DFT results

DFT (PBEsol) run on MnPt in Pm-3m (remark: not the ground state) finished: net magnetic moment = 2.23 μB per atom
r2SCAN+rVV10 run on MnNiAg2 in P4/mmm, with the lattice vectors of MnNiZn2 finished: net magnetic moment = 1.01 μB per atom
vdW-DF-cx run on spinel FeCr2S4 in Fd-3m, P = 2 GPa finished: net magnetic moment = 0.29 μB per atom [experiment: FeCr2S4 (Fd-3m): net moment = 0.269 μB/atom (at 4.2 K, by magnetometry, on a single crystal)]
r2SCAN meta-GGA run on Co4InGaO7 in P63/mmc finished: net magnetic moment = 0.00 μB per atom
r2SCAN meta-GGA run on MnFeCo4Ni2 in P3m1, (0001) biaxial strain, ε = +1% finished: net magnetic moment = 1.81 μB per atom
DFT (PBE) run on Pb2TiFeO6 in P4/mmm finished: net magnetic moment = 0.34 μB per atom
DFT-LDA run on CsCuVN2 in P-4m2 finished: net magnetic moment = 0.00 μB per atom
PBE+U run on Li2Sr3V4O13 in I4/mmm finished: net magnetic moment = 0.09 μB per atom